AuSnSb in Pmn21; MS-PBEl (remark: doubtful: it includes the strain energy of another functional's geometry); ΔEf -0.2 eV/atom
MoRuIrO6 in P3m1; r²SCAN; cell volume per atom 10 Å3/atom
ZrNbW2N4 in Pmm2; r²SCAN; N(E) within ~0.2 eV of EF 0.258 states/eV per atom
Zr4CN in I-4m2, on the lattice of Ti4CN; r²SCAN; product of resistivity and electron mean free path along the c direction 15.14 10⁻¹⁶ Ω m²
NbRu2 in Fd-3m; HSE12; bulk modulus B0 299 GPa
hexagonal ScNiGa in P6_3/mmc; PET-OMat-S (machine-learned potential); frequency of the lowest Γ-point optical mode (negative values denote imaginary frequencies) 80.24 cm⁻¹
ScSnTe in P4/nmm; r²SCAN; cell volume per atom 25 Å3/atom
trigonal In5GaSe3S3 in P3m1; rVV10; isotropic shear modulus μ (Hill approximation) 15.55 GPa; Young's modulus (Voigt–Reuss–Hill average) 39.83 GPa; elastic modulus C11 69.73 GPa; elastic modulus C12 22.89 GPa; elastic modulus C13 15.34 GPa; elastic modulus C33 38.95 GPa
TeAsCl in P63mc, +2.4% uniaxial strain along [1-100], other dimensions held; HSE06+D3 (remark: without LO-TO splitting); top zone-centre optical mode 262 cm⁻¹
monoclinic palladium diselenide in P2_1/c, at p = 1 GPa; GGA-PBEsol (remark: doubtful: the cell's symmetry or starting geometry may have kept it from a lower structure); largest Se–ligand distance in the first coordination shell 2.469 Å; relative change in volume ΔV/V0 -2.432 %
beta-tin in I4_1/amd, [100] axis strained uniaxially by -1.2%; r²SCAN; electrical resistivity at 300 K 11 micro-ohm cm; vs experiment: unstrained Sn (I41/amd): resistivity = 11.5 μΩ cm (293 K, bulk)
monoclinic Rb2ZrCl2Br4 in C2/m, [010] axis strained uniaxially by +2%; GGA-PBEsol (remark: without LO-TO splitting); top zone-centre optical mode 307 cm⁻¹
CuAlSe2 in R3m; r2SCAN+D3(BJ)-ATM; cell volume per atom 22 Å3/atom; vs experiment: CuAlSe2 (I-42d): volume = 21.54 Å³/atom (diffraction)
orthorhombic Cd2PbSe2S2 in Fmm2; r²SCAN (remark: without LO-TO splitting); top zone-centre optical mode 287 cm⁻¹
monoclinic copper(III) fluoride in C2/m, biaxially strained by -0.8% in the (001) plane; LDA+U; highest spin moment of any atom 1.081 Bohr magnetons
tetragonal ZrTiAg2Si4 in P4mm; GGA-PBEsol; bulk modulus B0 134 GPa